First-principles data

## Mg₄TeSe₃ in #160, (0001)-plane biaxial strain: -2%
PBE results
a: 4.240 Å
unit-cell edge length c: 43.13 Å
mass per unit volume: 3.426 g/cm3
mean NN distance: 2.609 Å
min. Se–1NN distance: 2.590 Å
longest Se bond length in the first coordination shell: 2.598 Å

## Ti₅SnN₆ in #12, (001)-plane biaxial strain: +3%
PBE results
a: 16.34 Å
lattice parameter b: 3.141 Å
unit-cell edge length c: 5.310 Å
mass per unit volume: 5.758 g/cm3
mean NN distance: 2.156 Å
min. Ti–1NN distance: 2.109 Å

## titanium orthosilicate in #65, (010)-plane biaxial strain: +1.5%
PBE results
a: 6.389 Å
lattice parameter b: 6.343 Å
unit-cell edge length c: 2.844 Å
mass per unit volume: 4.032 g/cm3
mean NN distance: 1.862 Å
min. Ti–1NN distance: 1.948 Å

## CsW₂Se₆ in #227
PBE results
a: 13.28 Å
mass per unit volume: 5.532 g/cm3
mean NN distance: 2.685 Å

## stannite copper cadmium germanium selenide, (001)-plane biaxial strain: -1.2%
r2SCAN results
a: 5.707 Å
unit-cell edge length c: 11.26 Å
mass per unit volume: 5.685 g/cm3
mean NN distance: 2.434 Å
min. Ge–1NN distance: 2.403 Å
longest Ge bond length in the first coordination shell: 2.403 Å
experiment: unstrained Cu2CdGeSe4 (stannite, I-42m): a = 5.749, c = 11.056 Å (300 K), density 5.707 g/cm³ (300 K, X-ray)

## Ni₂GeSi in #31, (010)-plane biaxial strain: -2%
PBEsol results
a: 3.290 Å
lattice parameter b: 5.386 Å
unit-cell edge length c: 5.536 Å
mass per unit volume: 7.385 g/cm3
mean NN distance: 2.295 Å
min. Ni–1NN distance: 2.250 Å

## yavapaiite (KFeS₂O₈)
PBE+U results
a: 8.358 Å
lattice parameter b: 5.217 Å
unit-cell edge length c: 8.047 Å
β angle of the conventional unit cell: 94.10 deg
experiment: a = 8.152, b = 5.151, c = 7.875 Å (powder X-ray diffraction, on the paper's own axes)

## zincblende gallium(III) nitride
r2SCAN results
a: 4.498 Å
mass per unit volume: 6.112 g/cm3
mean NN distance: 1.948 Å
min. N–1NN distance: 1.948 Å
longest N bond length in the first coordination shell: 1.948 Å
experiment: a = 4.5 Å (zincblende, 298 K), density 6.095 g/cm³ (zincblende)

## Mn2GeO5 in Cmc21
PBE+U results
a: 14.31 Å
lattice parameter b: 4.842 Å
unit-cell edge length c: 5.045 Å

## Ag₃Cu₂NiSn₂ in #38, (010)-plane biaxial strain: -0.75%
PBEsol results
a: 4.414 Å
lattice parameter b: 5.712 Å
unit-cell edge length c: 10.03 Å
mass per unit volume: 9.811 g/cm3
mean NN distance: 2.692 Å
min. Cu–1NN distance: 2.612 Å

## Ag₂In₂SeTe₃ in #5, (001)-plane biaxial strain: -2.4%
PBEsol results
a: 13.63 Å
lattice parameter b: 6.187 Å
unit-cell edge length c: 6.486 Å
mass per unit volume: 6.134 g/cm3
mean NN distance: 2.648 Å
min. Te–1NN distance: 2.714 Å

## Ag₃Hg in #221
PBEsol results
a: 4.129 Å
mass per unit volume: 12.36 g/cm3
mean NN distance: 2.920 Å
experiment: Ag3Hg (luanheite, hexagonal): density 12.5 g/cm³